## SnO2 (space group P63/mmc)
DFT (PBEsol) results
volume per atom: 29 Å^3/atom
expt.: SnO2 (P42/mnm): volume = 11.92 Å³/atom (diffraction)

## MoW2NbSi8 (space group Cmmm, no. 65), +3% equibiaxial strain in (100)
PET-OMat-S (machine-learned potential) results
volume per atom: 15 Å^3/atom

## ψ-In2Au3, ε_[11-20] = -0.5%, uniaxial
DFT (PBE) results
volume per atom: 22 Å^3/atom

## TiSiO4 (space group C2, no. 5)
rigid-ion Morse (force field) results
volume per atom: 20 Å^3/atom

## SiC (space group P63/mmc, no. 194)
optB86b-vdW results
volume per atom: 8 Å^3/atom
expt.: SiC (R3m): volume = 10.33 Å³/atom (diffraction)

## ordered GaP0.5Sb0.5 (space group P-4m2, no. 115)
PET-OMat-S (machine-learned potential) results
volume per atom: 25 Å^3/atom

## HfFe2SrO6 (space group R32, no. 155)
PET-OMat-S (machine-learned potential) results
volume per atom: 12 Å^3/atom

## CdF2 (space group P42/mnm, no. 136)
DFT (PBE) results
volume per atom: 16 Å^3/atom
expt.: CdF2 (Fm-3m): volume = 13.03 Å³/atom (diffraction)